Computed values

Formula; Space group; System; Functional; Remark; Result; experiment
MnFeNi2; C2/m; +1% uniaxial strain along [100]; GGA-PBEsol; not the ground state; net magnetic moment 1.4 μB/atom; -
ordered SnS0.2Se0.8; Immm; -; PET-MAD-S 1.6 (machine-learned potential); without LO-TO splitting; highest zone-center phonon frequency 173 cm-1; -
LaRu3As2; P6/mmm; -1.6% biaxial strain in the (0001) plane; GGA-PBEsol; -; volume 17 Å³/atom; -
Pd5CoSi2Ge; Amm2; -; TPSS; -; calculated band gap 0.0 eV; -
AuFeOS; Cmme; -; SevenNet-0 (machine-learned potential); -; volume 16 Å³/atom; -
ordered Ga0.8Al0.2P0.2As0.8; Cm; +2.25% biaxial strain in the (001) plane; GGA-PBE; -; calculated smallest direct gap 0.808 eV; -
TiHf3C3N; R3m; +1% biaxial strain in the (0001) plane; GGA-PBEsol; -; "lattice constant a 3.228 Å; lattice constant c 31.01 Å; density 11.27 g/cm³; mean distance to the nearest neighbour 2.246 Å; shortest distance from N to its first shell of neighbours 2.253 Å; longest distance from N to its first shell of neighbours 2.265 Å"; -
Li2SiWO6; P4/m; -; AM05; doubtful; mean electron effective mass 0.81 m_e; -
ordered Pt5Ga0.5Al0.5P; Pmmm; -1.5% uniaxial strain along [100]; SevenNet-0 (machine-learned potential); -; volume 15 Å³/atom; -
Hf2ZrNbO8; Amm2; +0.75% uniaxial strain along [100]; PET-OMat-S (machine-learned potential); -; "energy relative to the unstrained cell 0.406 meV/atom; uniaxial stress, positive in tension 1.599 GPa"; -
InP; R-3m; at 12 GPa; LDA; doubtful: the gap is so narrow that the bands may be inverted; hole mass (harmonic mean over directions) 0.216 m_e; InP (F-43m) at ambient pressure: hole mass = 0.6 m_e (298 K, density-of-states)
NaCl-type calcium monotelluride; -; +2% uniaxial strain along [001]; GGA-PBEsol; -; volume 32 Å³/atom; unstrained CaTe (Fm-3m): volume = 31.93 Å³/atom (diffraction)
In2GaYN4; Pm; -; GGA-PBEsol; -; bulk modulus 136 GPa; -
TiTa2NbCo8; P3m1; -; revTPSS; -; "density of states within about 0.4 eV of the Fermi level 1.361 states/eV per atom; spin polarisation near the Fermi level -11.58 %; largest spin moment on one atom 0.913 μB"; -
ordered BiSbSe1.5S0.5Te; Cm; -; HSE06; doubtful: it includes the strain energy of another functional's geometry; energy relative to the Pm order -2.247 meV/atom; -
ordered In0.5Ga0.5Se; -; isolated sheet; HSE06@PBE; doubtful; ionization energy 6.3 eV; -
silicon(IV) oxide (SiO2); Cmce; +1.5% uniaxial strain along [010], other dimensions held; BKS (force field); -; "energy relative to the unstrained cell 2.644 meV/atom; uniaxial stress, positive in tension 3.245 GPa"; -
hafnium(IV) sulfide (HfS2); -; isolated sheet; WC; -; hole mass (harmonic mean over directions) 0.237 m_e; -
PbGeAs2; R3m; -; PBE+D3(BJ); -; formation energy 0.2 eV/atom; -
WSSe; -; sheet; HSEsol; doubtful; electron affinity 3.1 eV; -
Mn2FePtZn4; Pmmm; +1% uniaxial strain along [100]; GGA-PBEsol; -; "density of states within about 0.2 eV of the Fermi level 0.632 states/eV per atom; spin polarisation near the Fermi level -52.56 %; largest spin moment on one atom 3.203 μB; energy relative to the unstrained cell 0.469 meV/atom; uniaxial stress, positive in tension 1.007 GPa"; -
MnCoAlSi; F-43m; -; optB88-vdW; -; bulk modulus 205 GPa; -
NiBr2; P-3m1; -; LDA; -; bulk modulus 31 GPa; NiBr2 (R-3m): bulk modulus = 26.8 GPa
ZnMnNiO4; Imma; -; HSE06; -; largest spin moment on one atom 2.691 μB; -
Pd; Fm-3m; -; GGA-PBEsol; -; "density of states within about 0.2 eV of the Fermi level 2.127 states/eV per atom; mean Fermi velocity 2.969 10⁵ m/s; shear modulus (Hill average) 53.73 GPa; Young's modulus (Hill average) 148.2 GPa; elastic constant C11 246.9 GPa; elastic constant C12 184.3 GPa"; shear modulus = 43.6 GPa (fcc), Young's modulus = 124 GPa (fcc), C11 = 221 GPa (fcc, single crystal), C12 = 176.1 GPa (fcc)
Ti6CN5; C2/m; -1.5% biaxial strain in the (001) plane; GGA-PBE; -; "longest distance from N to its first shell of neighbours 2.162 Å; strain normal to the (001) plane 0.865 %"; -
FeCoF4; Cmmm; -0.8% uniaxial strain along [010]; SevenNet-0 (machine-learned potential); -; "energy relative to the unstrained cell 0.233 meV/atom; uniaxial stress, positive in tension -0.745 GPa"; -
MnFe2Ni3; Pmmm; -; GGA-PBEsol; -; longest distance from Mn to its first shell of neighbours 2.479 Å; -
RuWCN; P-6m2; at 12 GPa; PBE+SOC; -; density of states within about 0.2 eV of the Fermi level 0.640 states/eV per atom; -
W2MoS3Se3; Cm; +1.5% biaxial strain in the (001) plane; PBE+D3(BJ); -; calculated smallest direct gap 1.345 eV; -
bixbyite divanadium trioxide; -; -; GGA-PBEsol; -; calculated band gap 0.0 eV; V2O3 (monoclinic, C2/c): optical gap = 0.66 eV (low-temperature insulating phase)
PbSi2CGe2; P3m1; -; r²SCAN+rVV10; -; volume 19 Å³/atom; -